Tb4Si3S12 (P21/c): theory against experiment

Volume. Calculations give 23.15 Å³/atom with r2SCAN. Experiment gives 22.68 Å³/atom (diffraction).